{"compound": "AlB2P2As", "space_group": "Imm2", "system": "at 5 GPa", "method": "N12", "average volume per atom [Å3/atom]": 14.0}
{"compound": "WOF4", "space_group": "I4", "measured": "WOF4 (C2/m): volume 14.86 Å³/atom (diffraction)", "method": "r2SCAN+rVV10", "average volume per atom [Å3/atom]": 13.1}
{"compound": "Sc3HfZr2Ni6", "space_group": "C2/m", "system": "biaxially strained by -1% in the (001) plane", "method": "r²SCAN", "average volume per atom [Å3/atom]": 15.8}
{"compound": "BaSr2NiO4", "space_group": "C2/c", "method": "HSE", "average volume per atom [Å3/atom]": 16.5}
{"compound": "CsInF2Cl2", "space_group": "P4/mmm", "method": "PET-MAD-S 1.6 (machine-learned potential)", "average volume per atom [Å3/atom]": 25.3}
{"compound": "FeNbO4", "space_group": "Cmmm", "measured": "FeNbO4 (P2/c): volume 10.82 Å³/atom (diffraction)", "method": "mBEEF", "remark": "not the ground state", "average volume per atom [Å3/atom]": 11.2}
{"compound": "Sc2Pd2AgAu", "space_group": "Amm2", "method": "rev-vdW-DF2", "average volume per atom [Å3/atom]": 17.6}
{"compound": "B3N2P", "space_group": "I-4m2", "system": "at 9 GPa", "method": "DFT-LDA", "average volume per atom [Å3/atom]": 7.3}
{"compound": "TaVNb2W2C6", "space_group": "Amm2", "method": "r²SCAN", "average volume per atom [Å3/atom]": 10.6}
{"compound": "Mg2Sc2Cu", "space_group": "I4/mmm", "system": "-0.5% uniaxial strain along [100]", "method": "GGA-PBEsol", "average volume per atom [Å3/atom]": 20.2}
{"compound": "Nb4TaMo", "space_group": "P-3m1", "method": "r2SCAN+SOC", "average volume per atom [Å3/atom]": 17.5}
{"compound": "Sc2IrNi3", "space_group": "R-3m", "method": "GGA-PBEsol", "average volume per atom [Å3/atom]": 13.9}
{"compound": "Cs2MoOBr5", "space_group": "I4mm", "method": "AM05", "average volume per atom [Å3/atom]": 34.5}
{"compound": "LaYSc2Au4Ga4", "space_group": "C2/m", "method": "r2SCAN+D3(BJ)-ATM", "average volume per atom [Å3/atom]": 20.1}
{"compound": "NiAs-type SnCu", "measured": "volume 19.33 Å³/atom (diffraction)", "method": "GGA-PBEsol", "average volume per atom [Å3/atom]": 18.3}
{"compound": "GaAl3N2Sb2", "space_group": "P3m1", "method": "GGA-PBEsol", "remark": "doubtful: it relaxed to a cell whose proportions differ from the given one's by over 8%", "average volume per atom [Å3/atom]": 17.2}
{"compound": "ZrGaAl2", "space_group": "I4/mmm", "method": "HSE", "average volume per atom [Å3/atom]": 17.5}
{"compound": "Cu2InAlS4", "space_group": "I-42m", "method": "PET-OMAD-S (machine-learned potential)", "average volume per atom [Å3/atom]": 19.3}
{"compound": "BaLa2O3", "space_group": "P-3m1", "method": "r2SCAN-L", "average volume per atom [Å3/atom]": 18.2}
{"compound": "LaYGaSn", "space_group": "Amm2", "method": "SCAN", "average volume per atom [Å3/atom]": 27.8}
{"compound": "rock-salt InP", "measured": "InP (F-43m): volume 25.03 Å³/atom (diffraction)", "method": "r²SCAN", "average volume per atom [Å3/atom]": 20.7}
{"compound": "Ta3C2", "space_group": "R-3m", "method": "r²SCAN", "average volume per atom [Å3/atom]": 12.7}
{"compound": "Zn4S3Se", "space_group": "P-4m2", "method": "r2SCAN+D3(BJ)", "average volume per atom [Å3/atom]": 20.0}
{"compound": "HgCd4Se4Te", "space_group": "Imm2", "method": "Stillinger-Weber (force field)", "average volume per atom [Å3/atom]": 29.0}